crystal & symmetry & case & theory & theoretical direct gap E$_{g}$,dir [eV] & measured \\
\hline
Hf3SnO8 & P-4m2 & at 4 GPa & DFT-PBEsol & 2.740 & - \\
hexagonal diamond Si & - & - & B3PW91 & 2.244 & Si (Fd-3m): smallest direct gap = 3.48 eV \\
rock salt RbCl & Fm$\bar{3}$m & keeping the KCl lattice & DFT (LDA) & 5.532 & unstrained RbCl (Fm-3m): band gap = 8.3 eV \\
PbCdSeTe & P3m1 & - & hybrid DFT (HSE06) & 1.405 & - \\
CuGaW$_{2}$O$_{8}$ & C2/c & - & B3LYP & 2.124 & - \\
Sn$_{2}$GeSeTe$_{2}$ & P3m1 & shear strain of +4.5% between the [1$\bar{1}$00] and [0001] directions & PBE0@PBE & 0.991 & - \\
ZnV$_{2}$O$_{6}$ & C2 & 10 GPa & HSE06+D3(BJ) & 3.563 & ZnV2O6 (C2/m) at ambient pressure: smallest direct gap = 2.6 eV (powder, diffuse reflectance) \\
In$_{2}$GaAlO$_{6}$ & R3 & (10$\bar{1}$0) plane strained biaxially by +3% & HSE03 & 3.329 & - \\